First-principles data

Crystal & Symmetry & System & Theory & Remark & Result & lab value \\
\hline
zinc-blende CdS & - & -3% [001] uniaxial strain & DFT (PBEsol) & - & lowest Γ-point phonon frequency excluding acoustic modes (imaginary reported as negative) 230.4 cm^-1 & - \\
Cd4HgSe5 & I-4 & - & Stillinger-Weber (force field) & - & C$_{44}$ 32.96 GPa & - \\
Ge$_2$NBr & - & freestanding sheet & DFT (PBE) & - & electron affinity 4.20 eV & - \\
Bi$_2$Se$_3$ & - & freestanding sheet & DFT (PBEsol) & - & ⟨d$_{NN}$⟩ 2.887 Å; vertical height h between the lowest and highest atoms 6.979 Å; lattice constant a 4.113 Å; avg. 1NN shell distance (Se site) 2.950 Å & - \\
Ge2Si & C2/m & +1% biaxial strain in the (001) plane & DFT (PBEsol) & - & lowest Γ-point phonon frequency excluding acoustic modes (imaginary reported as negative) 83.53 cm^-1 & - \\
YRu2Si2 & I4/mmm & at 8 GPa & DFT (PBEsol) & - & lattice constant a 4.081 Å; unit-cell parameter c 9.343 Å; mass density 7.410 g/cm3; ⟨d$_{NN}$⟩ 2.485 Å; smallest first-neighbour distance of silicon 2.331 Å; d$_{max}$ from Si to its first coordination shell 2.417 Å & YRu2Si2 (ThCr2Si2-type body-centered tetragonal, I4/mmm) at ambient pressure: a = 4.158, c = 9.546 Å (quoted experimental structure) \\
cubic SrHfO3 & Pm-3m & at 6 GPa & BLYP & - & V/N 14.0 Å^3/atom & - \\
ZrS$_2$ & - & freestanding sheet & DFT (PBEsol) & - & average two-dimensional elastic modulus E$_{2D}$ 75.65 N/m & - \\
Ga$_3$AlO$_6$ & Cm & -1.5% isotropic strain within the (001) plane & DFT (PBEsol) & - & d$_{max}$ from Ga to its first coordination shell 2.044 Å; strain perpendicular to the (001) plane 1.008 % & - \\
SnCaHf$_2$O$_6$ & Amm2 & - & HSE06@PBE & - & calculated VBM–CBM gap 4.36 eV & - \\
Ba$_2$ZrPbO$_6$ & Fm$\bar{3}$m & - & MACE-MPA-0 (machine-learned potential) & - & longitudinal acoustic velocity (polycrystalline average) 5.597 km/s; transverse acoustic velocity v$_T$ in polycrystalline form 3.091 km/s; Debye temperature derived from elastic moduli 407.7 K & - \\
Ge$_2$SSe & - & freestanding sheet, biaxial strain ε$_∥$ = +1% & HSE06@PBE & - & calculated E$_g$ (direct) 2.209 eV & - \\
ZrTiWSi$_6$ & P2 & biaxially strained by +1.5% in the (001) plane, cell otherwise fixed & rev-vdW-DF2 & - & electronic DOS in a window of about ±0.2 eV centered on the Fermi energy 0.265 states/eV per atom & - \\
PbSrZrSnO$_6$ & F$\bar{4}$3m & - & rVV10 & doubtful & electron effective mass 0.37 m0 & - \\
SbB2N3 & Fmm2 & - & rev-vdW-DF2 & - & V/N 11.2 Å^3/atom & - \\
Sn$_2$GeSi$_5$ & Cm & - & PET-MAD-S 1.6 (machine-learned potential) & - & lowest Γ-point phonon frequency excluding acoustic modes (imaginary reported as negative) 76.52 cm^-1 & - \\